Calculated properties

| Crystal | Symmetry | Theory | Remark | Result | experiment |
|---|---|---|---|---|---|
| SO$_3$ | P3$_1$, no. 144 | DFT-HSE06 | - | theoretical E$_g$^dir 7.40 eV | - |
| CsC$_2$N$_3$ | P1, no. 1 | DFT-HSE06 | - | theoretical E$_g$^dir 3.92 eV | - |
| Sr$_2$ZnN$_2$ | I4/mmm, no. 139 | DFT-HSE06 | - | theoretical E$_g$^dir 1.67 eV | - |
| Li3AuO3 | P42/mnm | DFT-HSE06 | - | theoretical E$_g$^dir 3.82 eV | - |
| AgScSe$_2$ | R$\bar{3}$m, no. 166 | DFT-HSE06 | - | theoretical E$_g$^dir 2.23 eV | - |
| Bi$_3$SbI$_4$ | Cm, no. 8 | DFT-HSE06 | - | theoretical E$_g$^dir 1.26 eV | - |
| tetragonal BaWO$_4$ | - | DFT-HSE06 | - | theoretical E$_g$^dir 6.36 eV | - |
| BeAl$_2$TiO$_6$ | P2$_1$, no. 4 | DFT-HSE06 | - | theoretical E$_g$^dir 4.84 eV | - |
| CsInTe$_2$ | I4/mcm, no. 140 | DFT-HSE06 | - | theoretical E$_g$^dir 2.43 eV | - |
| CsZnAlP2 | I-4m2 | DFT-r2SCAN | - | theoretical E$_g$^dir 1.24 eV | - |
| Tb3BiO6 | R3 | DFT-HSE06 | 4f levels left out | theoretical E$_g$^dir 4.39 eV | - |
| CaMgMo$_2$N$_4$ | P$\bar{3}$m1, no. 164 | DFT-HSE06 | - | theoretical E$_g$^dir 1.94 eV | - |
| Mn$_2$TiRuO$_6$ | R3, no. 146 | r2SCAN+U | - | theoretical E$_g$^dir 0.25 eV | - |
| MgZn(CN$_2$)$_2$ | R$\bar{3}$m, no. 166 | DFT-HSE06 | - | theoretical E$_g$^dir 4.37 eV | - |
| Rb$_2$HgTe$_2$ | Ibam, no. 72 | DFT-PBE | - | theoretical E$_g$^dir 1.30 eV | - |
| (H$_3$O)Cl·H$_2$O | Pm, no. 6 | DFT-HSE06 | - | theoretical E$_g$^dir 6.57 eV | - |
| beta-Li$_3$PO$_4$ | Pmn2$_1$, no. 31 | DFT-r2SCAN | - | theoretical E$_g$^dir 6.94 eV | Li3PO4 (γ, Pnma): band gap 8.0 eV (single crystal) |
| Li$_2$WO$_4$ | Fd$\bar{3}$m, no. 227 | r2SCANh | - | theoretical E$_g$^dir 6.22 eV; theoretical E$_g$^SOC 6.15 eV; crystal density 5.81 g/cc; energy relative to competing phases 22 meV atom⁻¹ | Li2WO4 (R-3): optical gap 4.1 eV (direct allowed Tauc fit, UV-Vis Kubelka-Munk Tauc plot) |
| Y$_2$MnSbO$_7$ | Imma, no. 74 | r2SCAN+U | - | theoretical E$_g$^dir 0.77 eV | - |
| Dy$_2$B$_4$O$_9$ | P$\bar{1}$, no. 2 | DFT-HSE06 | 4f levels left out | theoretical E$_g$^dir 7.57 eV | - |
| AgGaGeSe$_4$ | I$\bar{4}$, no. 82 | DFT-HSE06 | - | theoretical E$_g$^dir 2.29 eV | Ag0.5Ga0.5Ge0.5Se2 (alloy, I-42d): band gap 1.85 eV (optical absorption) |
| RbYS$_4$ | P4/nbm, no. 125 | DFT-HSE06 | - | theoretical E$_g$^dir 2.42 eV | - |
| AgZrIO6 | P312 | HSE06+D3 | - | theoretical E$_g$^dir 2.96 eV; crystal density 5.64 g/cc | - |
| KGaGe$_2$S$_6$ | P1, no. 1 | DFT-HSE06 | - | theoretical E$_g$^dir 3.82 eV | - |